First-principles data

Q: What does DD-RSH-CAM with spin-orbit coupling give for Ca3WO6 (P21/c)?
A: The calculated energy gap is 6.0 eV.
In the lab, Ca3WO6 (P21/c) shows a band gap of 3.6 eV (powder, diffuse reflectance).

Task: estimate the HSEsol result for Hg7CdZn24Se32 (Cm).
Answer: volume 24 Å^3/atom

Q: What does DFT (r2SCAN) give for Hf3N (R-3c)?
A: The formation enthalpy is -1.0 eV atom⁻¹.

Task: estimate the DFT (r2SCAN) result for Bi12CoO20 (I23).
Answer: D_calc 9.07 g/cm3, E_compound − E_competing phases 1 meV/atom and cohesive energy 3.97 eV atom⁻¹